DFT results

DFT-HSE06 run on TaCsB2O6 [Pmn21] finished: V/N = 14.7 Å³/atom; vs measured: volume = 14.41 Å³/atom (diffraction)
r²SCAN+rVV10 run on Sc2ClF5 [Cmmm] finished: elastic shear modulus = 23 GPa, Young modulus = 60 GPa
DFT-r2SCAN run on MgRb2F4 [Fddd] finished: formation energy from the elements = -3.24 eV atom⁻¹
DFT-HSE06 run on ReOF2 [Cc] finished: calculated min. direct gap = 2.39 eV
a learned potential, harmonic, on a structure that the potential relaxed and DFT didn't run on CsMgPdF5 [Imma] finished: minimum optical mode frequency at Γ from a machine-learning force field (MLFF, imaginary modes negative) = 22 cm-1, ω_max(Γ) (MLIP, no LO-TO splitting) = 590 cm-1, minimum phonon frequency over cell-doubling q-points with a machine-learned interatomic potential (negative values denote imaginary frequencies) = -10 cm-1, imaginary soft-mode frequency from an ML potential (most negative value, 0 if none) = -28 cm-1, highest phonon wavenumber calculated with a machine-learning force field = 625 cm-1
DFT-r2SCAN run on HfPdGe [Pnma] finished: ε_d of occupied Pd states = -3.93 eV
r²SCAN+D4 run on MoO2F2 [Fmm2] finished: magnetization M = 0.00 Bohr magnetons per atom
DFT-r2SCAN run on Rh2FeYB2 [P6/mmm] finished: V/N = 12.6 Å³/atom
DFT-r2SCAN run on CoSr2O3F [C2221] finished: ρ_calc = 5.20 g/cc, signed distance to the hull of all other phases (positive above) = 19 meV per atom, cohesion energy = 5.22 eV atom⁻¹
r²SCAN+U+rVV10 run on WMnCdI7 [C2/m] finished: formation energy from the elements = -0.56 eV atom⁻¹
r²SCAN linear response, Monte Carlo run on PtFe7 [Im-3m], transition: Curie finished: Curie temperature from linear response = 1796 K
DFT-r2SCAN run on AlAgGd [P-62m] finished: ρ_calc = 7.48 g/cc, signed distance to the hull of all other phases (positive above) = 20 meV per atom, cohesion energy = 3.90 eV atom⁻¹, total DOS at the Fermi energy = 0.49 per eV per atom
r²SCAN+U run on MnTl2O3 [C2/c] finished: calculated electronic band gap = 1.13 eV
DFT-HSE06 run on PdAgCs2Cl5 [P4/mmm] finished: calculated electronic band gap = 1.68 eV
DFT-r2SCAN run on TiAgF5 [C2] finished: magnetization M = 0.00 Bohr magnetons per atom
DFT-r2SCAN run on TlKF4 [P21/m] finished: V/N = 13.8 Å³/atom
a fit to the RPA's screening (on r²SCAN's bands) run on Zr2N2Se [P63/mmc] finished: inverse screening length = 1.40 Å⁻¹
r²SCAN+rVV10 run on AcAsSe [P21/m] finished: ρ_calc = 7.48 g/cc, signed distance to the hull of all other phases (positive above) = -73 meV per atom, cohesion energy = 5.01 eV atom⁻¹
DFT-PBE run on PtYCa [Pnma] finished: formation energy from the elements = -0.86 eV atom⁻¹
r²SCAN+U+rVV10 run on Ni2SiO4 [Fd-3m] finished: ρ_calc = 5.36 g/cc, signed distance to the hull of all other phases (positive above) = -18 meV per atom; vs measured: density = 5.35 g/cm³ (spinel, 298 K, X-ray)
r²SCAN+U run on MoUCa2O6 [P21/c] finished: formation energy from the elements = -3.19 eV atom⁻¹
r²SCAN+U run on Ti2UO6 [C2/m] finished: ρ_calc = 6.30 g/cc, signed distance to the hull of all other phases (positive above) = -12 meV per atom; vs measured: density = 6.35 g/cm³ (brannerite, single crystal)
DFT-r2SCAN run on InNbO3 [P1], no spin finished: calculated electronic band gap = 0.82 eV
r²SCAN+rVV10 run on Sc2O2(SO4) [C2/c] finished: magnetization M = 0.00 Bohr magnetons per atom
DFT-r2SCAN run on VMo3 [R-3m], no spin finished: elastic shear modulus = 108 GPa, Young modulus = 284 GPa
DFT-r2SCAN run on W3Ru4B3 [P63mc] finished: elastic shear modulus = 113.6 GPa, Young modulus = 306 GPa
DFT-r2SCAN run on OsLi6RbO6 [R-3m] finished: formation energy from the elements = -1.85 eV atom⁻¹
r²SCAN+rVV10 run on CoNi3TlO8 [R-3m] finished: calculated electronic band gap = 0.85 eV
DFT-PBE run on Tm3NiGe4 [P-62c] finished: V/N = 20.3 Å³/atom
DFT-HSE06 run on Ra2BiI [Fd-3m] finished: calculated electronic band gap = 1.35 eV
DFT-PBE run on Ru2FeSi2 [C2/m] finished: largest site-resolved magnetic moment = 2.92 μ_B, net magnetization = 0.38 T, abs((N_↑ − N_↓)/(N_↑ + N_↓)) at E_F = 42 %, energy of the lowest non-ferromagnetic order relative to the ferromagnetic state = 0.0 meV per magnetic atom
DFT-r2SCAN run on CuYCa2S4 [C2/m] finished: ρ_calc = 3.45 g/cc, signed distance to the hull of all other phases (positive above) = 38 meV per atom, cohesion energy = 5.00 eV atom⁻¹